Computed values

PBEsol predicts that Ru$_{2}$CoPt$_{4}$Al [P4/mmm] (remark: not the ground state) has an elastic constant C13 of 196.8 GPa, an elastic constant C33 of 382.1 GPa, an elastic constant C44 of 145.1 GPa, a largest spin moment on one atom of 1.811 μB, a Poisson's ratio (Hill average) of 0.300 and a longitudinal speed of sound in a polycrystal of 5.190 km/s.
PET-OMat-S (machine-learned potential) predicts that Mg$_{2}$Au$_{2}$Ga [Immm] has a bulk modulus of 78 GPa.
PET-OMat-S (machine-learned potential) gives BaIrPb [P4/nmm] (at 6 GPa) a volume of 26.7 Å³ per atom.
PBEsol predicts that Li$_{2}$MnSiSe$_{4}$ [I$\bar{4}$] has a volume of 23.0 Å³ per atom.
MACE-MPA-0 (machine-learned potential) predicts that Co3Ni5 [P4/mmm] (remark: without LO-TO splitting) has a highest zone-center phonon frequency of 253 cm⁻¹.
r²SCAN+rVV10 predicts that Mg$_{2}$Hg$_{2}$SSe$_{3}$ [R3m] has a volume of 26.6 Å³ per atom.
MEAM (force field) predicts that FeCo$_{2}$Ni$_{2}$ [R3m] has a volume of 11.2 Å³ per atom.
PBEsol gives Sn$_{3}$Si [Imm2] a volume of 30.5 Å³ per atom.
r2SCAN gives Sr$_{2}$Bi$_{2}$O$_{2}$Se$_{3}$ [C2/m] (-3% biaxial strain in the (001) plane) a hole mass (harmonic mean over directions) of 0.406 m_e, an energy relative to the unstrained cell of 15.01 meV/atom and a mean in-plane stress, positive in tension of -3.292 GPa.
LDA predicts that double perovskite Ca$_{3}$WO$_{6}$ has a calculated band gap of 3.17 eV. As measured, Ca3WO6 (P21/c) has a band gap of 3.6 eV (powder, diffuse reflectance).
PBEsol gives PtCd$_{8}$ [I4/mmm] a volume of 19.4 Å³ per atom.
PBEsol gives Ti$_{3}$Au$_{3}$Zn$_{3}$Al$_{2}$Ga [P$\bar{1}$] (P-1 order with 56% unlike pairs) a density of states within about 0.4 eV of the Fermi level of 0.591 states/eV per atom and an energy relative to the P-1 order with 67% unlike pairs of -1.148 meV/atom.
PBEsol predicts that V$_{6}$MnCo [Cmmm] (+0.75% biaxial strain in the (010) plane) has a density of states within about 0.4 eV of the Fermi level of 0.891 states/eV per atom, an energy relative to the unstrained cell of 1.953 meV/atom and a mean in-plane stress, positive in tension of 3.337 GPa.
PBEsol gives Ta$_{2}$HfVC$_{3}$ [Cm] (remark: doubtful: two programs disagree under PBEsol) an extinction coefficient at 589 nm of 2.966 and an extinction coefficient at 193 nm of 2.221.
WC predicts that Ba$_{2}$BiI [R$\bar{3}$m] has a mean electron effective mass of 0.40 electron masses.
r2SCAN predicts that cubic K$_{3}$AlF$_{6}$ (started as Fm-3m) has a volume of 15.6 Å³ per atom.